Simulation summary

When rhombohedral BiIrSe [R3] is calculated with r2SCAN+rVV10, the formation energy from the elements is -0.3 eV/atom.
When Ba3FeS5 [I4/mcm] is calculated with r²SCAN, the calculated density is 4.29 g/cm^3, the decomposition energy (negative if stable) is 49 meV atom⁻¹, the cohesive energy is 4.60 eV/atom and the electronic density of states at the Fermi level N(E_F) is 0.57 per eV per atom.
When rhombohedral GeAs2Te4 [R-3m] is calculated with vdW-DF3-opt2, the formation energy from the elements is 0.0 eV/atom.
When tetragonal BaBe2N2 [P4/mbm] is calculated with HSE06, the calculated band gap is 1.5 eV.
When Ga2Te2Se [Cc] is calculated with PBE, the net spin moment is 0.0 μB/atom.
When tetragonal CeRh2B2C [I4/mmm] is calculated with PBE, the volume is 13 Å³ per atom. Measurements on it find a volume of 12.52 Å³/atom (diffraction).
When monoclinic IrTeBr [C2/m] is calculated with r²SCAN, the ε_∞ (r2SCAN) is 8.98.
When trigonal Mg2Mn2AsCl5 [P-3m1] is calculated with r2SCAN+U+rVV10, the largest local moment is 4.43 μ_B, the saturation magnetization is 0.00 T and the energy advantage of parallel spin alignment over the best alternative arrangement is -119 meV per magnetic atom.
When cubic Ta3WRe4 [Im-3m] is calculated with PBE, the calculated density is 18.85 g/cm^3, the decomposition energy (negative if stable) is 18 meV atom⁻¹, the cohesive energy is 8.31 eV/atom and the electronic density of states at the Fermi level N(E_F) is 0.42 per eV per atom.
We ran r²SCAN on orthorhombic YCoC2 [Amm2] and found that its calculated density is 5.98 g/cm^3, its cohesive energy is 6.40 eV/atom and its electronic density of states at the Fermi level N(E_F) is 0.351 per eV per atom.
When triclinic CoMn2F6 [P-1] is calculated with r2SCAN+U, the calculated density is 4.15 g/cm^3 and the decomposition energy (negative if stable) is 47 meV atom⁻¹.
We ran r²SCAN on orthorhombic Ho2ThAsSe2 [Immm] (remark: 4f moments left out) and found that its net spin moment is 0.0 μB/atom.
When tetragonal Ag2HgSiS4 [I-42m] is calculated with r²SCAN, the calculated density is 5.30 g/cm^3 and the cohesive energy is 3.25 eV/atom.
When tetragonal LiNi2F5 [I41/amd] is calculated with r2SCAN+U, the volume is 13 Å³ per atom.
When orthorhombic BaMn2O3 [Immm] is calculated with DFT (HSE06), the energy gap E_g of the HSE06 starting point for one-shot GW is 2.67 eV.
When rhombohedral Mg6Al2B6O5 [R-3m] is calculated with PBE, the calculated density is 3.18 g/cm^3, the decomposition energy (negative if stable) is 122 meV atom⁻¹, the cohesive energy is 4.98 eV/atom and the electronic density of states at the Fermi level N(E_F) is 0.07 per eV per atom.